Computed values

MACE-MPA-0 (machine-learned potential) run on Au1 In3 Sn4 in C2/m finished: mean atomic volume = 28.6 A^3/atom
PBE+D3(BJ) run on Hf1 S4 W1 in P21/m, under an applied pressure of 6 GPa finished: a-axis lattice constant = 5.837 Å, lattice constant b = 3.339 Å, c = 11.16 Å, volumetric mass density = 7.584 g/cc, mean nearest-neighbour distance = 2.437 Å, average nearest-neighbor distance at the 8-coordinate Hf site = 2.692 Å
DFT-PBEsol run on S10 Sb1 Ta3 in Pmm2 finished: mean atomic volume = 25.6 A^3/atom
DFT-PBEsol run on MgWO4 in I41/amd finished: ε∞ (isotropic average) = 3.435, direction-averaged n(0) = 1.853, birefringence (ne − no) = 0.033; vs experimental value: MgWO4 (P2/c): refractive index = 1.988 (at 633 nm, least principal value, prism coupler)
EAM (force field) run on Co3NiCu in R3m finished: arithmetic mean of the Voigt and Reuss shear moduli = 66.26 GPa, E_VRH = 175.1 GPa, second-order elastic constant C11 = 281.0 GPa, second-order elastic constant C12 = 119.3 GPa, second-order elastic constant C13 = 92.80 GPa, second-order elastic constant C33 = 296.8 GPa
SevenNet-l3i5+D3(BJ) (machine-learned potential) run on LaYTa2O8 in P2 finished: mean atomic volume = 13.1 A^3/atom
DFT-r2SCAN run on Ag8 Se6 Sn1 in Pmn21, -1.5% isotropic strain within the (001) plane finished: energy relative to the unstrained structure = 1.519 meV atom⁻¹, average of the two in-plane principal stresses (tension taken as positive) = -0.671 GPa
DFT-PBE run on sinoite (Si2N2O), biaxially strained by +3% in the (010) plane, cell otherwise fixed finished: hole effective mass (harmonic mean over directions) = 1.907 mₑ, average of the two in-plane principal stresses (tension taken as positive) = 11.04 GPa
r2SCAN+D3(BJ) run on ordered W0.25Mo0.75S2 in Pmm2, -0.75% isotropic strain within the (010) plane finished: distance from W to its farthest first-shell neighbor = 2.398 Å, relative change in the (010) interplanar spacing = 0.280 %
DFT-PBE run on Pt4 Ru1 in I4/mmm finished: N(E) within ~0.2 eV of EF = 1.256 states/eV per atom
DFT-PBEsol run on C1 Mn1 S1 V1 in P3m1, -1.2% isotropic strain within the (0001) plane finished: a-axis lattice constant = 2.891 Å, c = 11.39 Å, volumetric mass density = 6.043 g/cc, mean nearest-neighbour distance = 2.125 Å, minimum distance from C to its nearest neighbors = 2.005 Å, distance from C to its farthest first-shell neighbor = 2.113 Å
PET-MAD-S 1.6 (machine-learned potential) run on N4 Sn3 in P31c finished: K0 = 119 GPa; vs experimental value: N4 Sn3 (Fd-3m): bulk modulus = 158 GPa (powder, high-pressure X-ray diffraction in argon)
PET-MAD-S 1.6 (machine-learned potential) run on Pd1 Pt3 Sn4 Ti4 in P-43m finished: polycrystalline P-wave velocity = 4.661 km s⁻¹, transverse wave speed cT in a polycrystalline solid = 2.421 km s⁻¹, θD from the mean sound velocity = 298.5 K
SevenNet-l3i5 (machine-learned potential) run on Cd2 Hf1 in P63/mmc finished: formation enthalpy = 0.07 eV/atom
GW (G0W0@PBE) run on ordered Ga0.5Al0.5As in P3m1, under an applied pressure of 2 GPa finished: calculated band gap Eg = 1.72 eV
DFT (LDA) run on WC-type WN, -2.25% isotropic strain within the (0001) plane finished: mean atomic volume = 9.7 A^3/atom; vs experimental value: unstrained WN (P-6m2): volume = 10.23 Å³/atom (diffraction)
DFT-PBEsol run on Ge2 O6 Sn1 Zr1 in R3m, +1% isotropic strain within the (10-10) plane finished: calculated band gap Eg = 2.23 eV
DFT (LDA) run on Hf1 S1 Te1 in P3m1 finished: N(E) within ~0.2 eV of EF = 0.243 states/eV per atom, average vF = 3.959 10⁵ m/s
PET-OMat-S+D3(BJ) (machine-learned potential) run on ordered In0.5Ga0.5Te in P-3m1 (remark: without LO-TO splitting) finished: top zone-centre optical mode = 240 cm-1
PET-OMat-S (machine-learned potential) run on K1 Li1 N2 Sn1 in P-4m2 finished: arithmetic mean of the Voigt and Reuss shear moduli = 21.27 GPa, E_VRH = 56.16 GPa, second-order elastic constant C11 = 120.9 GPa, second-order elastic constant C12 = 32.35 GPa, second-order elastic constant C13 = 23.94 GPa, second-order elastic constant C33 = 78.39 GPa
DFT-PBEsol run on Ag1 Cr1 Se1 Te1 in R3m, biaxially strained by +3% in the (0001) plane, cell otherwise fixed finished: magnetization M = 0.75 μB per atom
DFT-PBEsol run on S3 W1 in Imma, -1% isotropic strain within the (010) plane finished: distance from W to its farthest first-shell neighbor = 2.347 Å, relative change in the (010) interplanar spacing = 0.582 %
DFT-PBEsol run on pirquitasite (Ag2ZnSnS4) in I-4 finished: mean atomic volume = 22.3 A^3/atom
HSE06@PBE run on hexagonal CsMgCl3 in P63/mmc, -1.2% isotropic strain within the (0001) plane finished: calculated min. direct gap = 6.522 eV; vs experimental value: unstrained CsMgCl3 (P63/mmc): band gap = 8.5 eV